Ge5Si7 (P3m1) | PBE0 | computed widest gap in the density of states around EF 1.500 eV | computed highest occupied to lowest unoccupied eigenvalue gap 1.500 eV
Cs2Te3 (Cc), neutral V_{Te} defect (5-fold site), 30-atom simulation cell | HSE06@PBE | computed widest gap in the density of states around EF 1.010 eV | computed highest occupied to lowest unoccupied eigenvalue gap 1.010 eV
InAlO3 (R32) | PBE0@PBE | computed widest gap in the density of states around EF 4.882 eV | computed highest occupied to lowest unoccupied eigenvalue gap 4.882 eV
Sn2GeSiO8 (Cmm2), neutral V_{O} defect (site 2 of 4), 24-atom simulation cell | GGA-PBE | computed widest gap in the density of states around EF 2.088 eV | computed highest occupied to lowest unoccupied eigenvalue gap 2.088 eV
B4NP3 (Pmm2), neutral Li_{i} defect, 32-atom simulation cell | GGA-PBE | computed widest gap in the density of states around EF 0.752 eV | computed highest occupied to lowest unoccupied eigenvalue gap 0.000 eV
TaVO5 (Pnma) | GGA-PBEsol | computed widest gap in the density of states around EF 2.098 eV | computed highest occupied to lowest unoccupied eigenvalue gap 2.098 eV
Ge3Si7 (P1) | r²SCAN (remark: doubtful) | computed widest gap in the density of states around EF 0.713 eV | computed highest occupied to lowest unoccupied eigenvalue gap 0.713 eV [experiment: Si0.7Ge0.3 (alloy, amorphous): optical gap = 1.55 eV (film, hydrogenated (a-Si1-xGex:H), glow discharge)]
GaAl4As5 (Cm) | r²SCAN | computed widest gap in the density of states around EF 1.792 eV | computed highest occupied to lowest unoccupied eigenvalue gap 1.792 eV
CuPt-ordered Ga2PAs, Te_{As} defect, 14.3% Te substitution | PBE+D3(BJ) | computed widest gap in the density of states around EF 0.611 eV | computed highest occupied to lowest unoccupied eigenvalue gap 0.000 eV [experiment: undoped GaP0.5As0.5 (alloy, F-43m): band gap = 2.05 eV]
cubic BP, Ge_{P} defect, substitution level 1/27 | GGA-PBEsol (remark: doubtful: the moment doesn't fit the electron count, so bands are partly filled on this k-mesh) | computed widest gap in the density of states around EF 0.932 eV | computed highest occupied to lowest unoccupied eigenvalue gap 0.000 eV [experiment: undoped BP (F-43m): band gap = 2.1 eV]
MnTiO3 (R3c), vanadium atom occupying a Ti lattice site, substitution level 1/8 | GGA-PBEsol | computed widest gap in the density of states around EF 0.314 eV | computed highest occupied to lowest unoccupied eigenvalue gap 0.000 eV
6H-SiC, P_{Si} defect (site 1 of 3), 16.7% P substitution | WC (remark: doubtful) | computed widest gap in the density of states around EF 1.021 eV [experiment: undoped SiC (6H, P63mc): band gap = 3.0 eV (UV-Vis-NIR transmission)]
Ge5Si3 (P3m1), neutral Ge_{Si} defect (site 2 of 3), 32-atom simulation cell | r²SCAN | computed widest gap in the density of states around EF 0.557 eV | computed highest occupied to lowest unoccupied eigenvalue gap 0.557 eV
Zn5SSe3Te (Imm2), neutral Se vacancy (site 2 of 3), 30-atom cell | GGA-PBEsol | computed widest gap in the density of states around EF 1.360 eV | computed highest occupied to lowest unoccupied eigenvalue gap 1.360 eV
In2ScGaO6 (R3) | GGA-PBE | computed widest gap in the density of states around EF 2.465 eV | computed highest occupied to lowest unoccupied eigenvalue gap 2.465 eV
InGaAl6N8 (Pm), neutral N vacancy (site 1 of 8), 32-atom cell | GGA-PBEsol | computed widest gap in the density of states around EF 1.762 eV | computed highest occupied to lowest unoccupied eigenvalue gap 0.000 eV
Na3AsSe3 (P213), I substituting for Se, 1 in 12 | LDA | computed widest gap in the density of states around EF 0.774 eV | computed highest occupied to lowest unoccupied eigenvalue gap 0.116 eV
YScInN3 (Pmmm) | GGA-PBE | computed widest gap in the density of states around EF 1.029 eV | computed highest occupied to lowest unoccupied eigenvalue gap 1.029 eV
beta-Si3N4, Ga_{Si} defect, 16.7% Ga substitution | PBE+D4 | computed widest gap in the density of states around EF 4.024 eV | computed highest occupied to lowest unoccupied eigenvalue gap 0.000 eV [experiment: undoped Si3N4 (amorphous): band gap = 5.0 eV (stoichiometric)]
SnGe9Si2 (P3m1), neutral Ge_{Si} defect (site 1 of 2), 36-atom simulation cell | PBE0 (remark: doubtful) | computed widest gap in the density of states around EF 0.583 eV | computed highest occupied to lowest unoccupied eigenvalue gap 0.583 eV
SnSiO4 (C2221) | GGA-PBEsol | computed widest gap in the density of states around EF 3.094 eV | computed highest occupied to lowest unoccupied eigenvalue gap 3.094 eV
CdPtF6 (R-3) | HSE06@PBE | computed widest gap in the density of states around EF 4.120 eV | computed highest occupied to lowest unoccupied eigenvalue gap 4.120 eV
Ga8Se5S3 (P3m1), neutral Se-on-S antisite (site 1 of 3), 48-atom cell | HSE | computed widest gap in the density of states around EF 2.005 eV | computed highest occupied to lowest unoccupied eigenvalue gap 2.005 eV
GeSi5N8 (I-4) | PBE+D3(BJ) | computed widest gap in the density of states around EF 3.487 eV | computed highest occupied to lowest unoccupied eigenvalue gap 3.487 eV
Hf2S3Se (P3m1) | r2SCAN+D3(BJ)-ATM | computed widest gap in the density of states around EF 0.970 eV | computed highest occupied to lowest unoccupied eigenvalue gap 0.970 eV
novgorodovaite (CaCH2O3Cl) | GGA-PBEsol | computed widest gap in the density of states around EF 3.503 eV | computed highest occupied to lowest unoccupied eigenvalue gap 3.503 eV
GaAl4P4As (Cm), neutral Al vacancy (site 1 of 4), 30-atom cell | HSE (remark: doubtful: the moment doesn't fit the electron count, so bands are partly filled on this k-mesh) | computed widest gap in the density of states around EF 1.168 eV | computed highest occupied to lowest unoccupied eigenvalue gap 0.000 eV | total magnetization of the cell 2 μ_B | highest spin magnetic moment among all atomic sites 0.316 μ_B
NaBiSn2O6 (R3), neutral H interstitial, 30-atom cell | GGA-PBE | computed widest gap in the density of states around EF 1.947 eV | computed highest occupied to lowest unoccupied eigenvalue gap 0.000 eV
WMoS4 (P-6m2), P_{S} defect (next to 3 Mo), 6.25% P substitution | PBE+D3(BJ) | computed widest gap in the density of states around EF 0.556 eV | computed highest occupied to lowest unoccupied eigenvalue gap 0.000 eV [experiment: undoped WMoS4 (alloy, P63/mmc): band gap = 1.4 eV (photoluminescence at ambient conditions)]
SiGe (I-4m2), Al_{Si} defect (next to 2 Ge and 2 Si), substitution level 1/15 | GFN1-xTB (tight binding) | computed widest gap in the density of states around EF 0.203 eV | computed highest occupied to lowest unoccupied eigenvalue gap 0.000 eV [experiment: Si0.5Ge0.5 (alloy, amorphous): optical gap = 1.43 eV (film, hydrogenated a-Si,Ge:H, about 50 at.% Ge, magnetron sputtered, Tauc plot)]
GeSi5 (P3m1) | PBE0 | computed widest gap in the density of states around EF 1.679 eV | computed highest occupied to lowest unoccupied eigenvalue gap 1.679 eV
Zn2GaAl3O8 (R-3m), neutral V_{Zn} defect, 28-atom simulation cell | GGA-PBEsol | computed widest gap in the density of states around EF 3.408 eV | computed highest occupied to lowest unoccupied eigenvalue gap 0.000 eV